DFT results

AlH3 [R-3c] by an optimally tuned hybrid => theoretical band gap 4.73 eV [lab value: optical gap = 3.72 eV (powder, UV-vis diffuse reflectance absorption edge)]
Hg8Mo3O13 [P2/c] by r²SCAN, of the electrons alone, at long wavelengths => birefringence 0.721, refractive index 2.573
GeAs2 [Pmc2_1] by r²SCAN => formation energy -0.06 eV per atom
ScZr [P-6m2] by r²SCAN => largest atomic moment 0.14 μB, magnetisation 0.07 T, size of the spin polarisation at Fermi level 3 %, lead of parallel spins over the best other order 4 meV per magnetic atom
LaPrFeN2 [Pnma] by r²SCAN => volume 17.3 Å³ per atom
ordered Mg0.5Zn0.5Se [P-4m2] by r²SCAN+rVV10 => lattice thermal conductivity along a at 300 K by the Boltzmann equation in r2SCAN 15.90 W/(m K), lattice thermal conductivity along b at 300 K by the Boltzmann equation in r2SCAN 15.90 W/(m K), lattice thermal conductivity along c at 300 K by the Boltzmann equation in r2SCAN 13.97 W/(m K), free path beyond which half of the heat is carried at 300 K by the Boltzmann equation in r2SCAN 108.6 nm, mean lattice thermal conductivity with one isotope of each element at 300 K by the Boltzmann equation in r2SCAN 16.20 W/(m K), share of the heat-carrying phonons' scattering that is by four-phonon collisions at 300 K by the Boltzmann equation in r2SCAN 18.0 %
Sr7LaBi6Br2 [Cm] by r²SCAN+rVV10 => ratio of the second-greatest to the greatest of the three principal plasma energies 0.94, share of sunlight that a flat surface absorbs 70 %, transmittance of daylight through a film 200 nm thick 0.00 %, plasmonic quality −ε1/ε2 at 555 nm 0.00, reflectance at 555 nm 30 %, contrast of the reflectance between polarisations at 555 nm 6 points
Bi2Ti2O7 [P3_2] by r²SCAN => net magnetic moment 0.00 μB per atom
WReB8 [P-6m2] by r²SCAN => volume 8.1 Å³ per atom
La4InS3 [Pm-3m], compare: mixture by RPBE against the same mixture relaxed again => energy in RPBE above the mixture of its competing phases 101 meV per atom
SiC [P-3m1] by r²SCAN => volume 10.5 Å³ per atom [lab value: SiC (R3m): volume = 10.34 Å³/atom (diffraction)]
TlWO4 [C2/c], temperature: 300 by Boltzmann equation in PET-MAD, on a structure that the potential relaxed and DFT didn't => mean lattice thermal conductivity at 300 K by the Boltzmann equation in a learned potential 2.00 W/(m K), lattice thermal conductivity in its best direction at 300 K by the Boltzmann equation in a learned potential 2.77 W/(m K), lattice thermal conductivity in its worst direction at 300 K by the Boltzmann equation in a learned potential 1.45 W/(m K), ratio of the best direction's lattice thermal conductivity to the worst's at 300 K by the Boltzmann equation in a learned potential 1.92, mean lattice thermal conductivity with one isotope of each element at 300 K by the Boltzmann equation in a learned potential 2.01 W/(m K), mean width of the phonons, as a share of their frequency, at 300 K by the Boltzmann equation in a learned potential 2.44 %
NaAgIn2Se4 [R-3m] by HSE06 => theoretical least direct gap 0.94 eV
Ho3Mn2Cu7 [R-3m] by revTPSS => density 9.47 g/cm³, states at Fermi level 0.60 per eV per atom
La3Sc2Al3O12 [Ia-3d] by r²SCAN => theoretical band gap 4.28 eV
OsTc7N4 [P-3m1] by r²SCAN => bulk modulus 372 GPa
LiScP2S6 [P-31c] by HSE06+D3 => net magnetic moment 0.00 μB per atom
BaPd3Hf4O12 [Im-3] by r²SCAN+rVV10 => net magnetic moment 0.00 μB per atom
AlAsO4 (100) [I-4] by r²SCAN => surface energy 1.01 J/m²
TaWC2 [Imm2] by r²SCAN => density 14.76 g/cm³, energy above competing phases 227 meV/atom, cohesive energy 7.99 eV/atom, states at Fermi level 0.52 per eV per atom
Y3AsN4 [R3m] by r²SCAN => density 5.76 g/cm³, energy above competing phases 80 meV/atom, cohesive energy 5.69 eV/atom
LiGaTiO4 [Imma] by r²SCANh => electronic permittivity 4.29, lowest optical vibration at Γ 96 cm⁻¹, highest vibration at Γ, with the longitudinal shift 872 cm⁻¹
Li3La3Te2O12 [Ia-3d], temperature: 300 by r²SCAN => share of the heat-carrying phonons' scattering that is by four-phonon collisions at 300 K by the Boltzmann equation in r2SCAN 2.8 %, free path beyond which half of the heat is carried at 300 K by the Boltzmann equation in r2SCAN 105.9 nm
Pb3Mg2GeV2O12 [I4_1/acd], temperature: 300 by Boltzmann equation in r²SCAN+U => mean lattice thermal conductivity at 300 K by the Boltzmann equation in r2SCAN+U 1.04 W/(m K), lattice thermal conductivity in its worst direction at 300 K by the Boltzmann equation in r2SCAN+U 1.02 W/(m K), ratio of the best direction's lattice thermal conductivity to the worst's at 300 K by the Boltzmann equation in r2SCAN+U 1.02, mean width of the phonons, as a share of their frequency, in r2SCAN+U at 300 K 5.3 %, share of the lattice thermal conductivity that is tunnelling between modes in r2SCAN+U at 300 K 61 %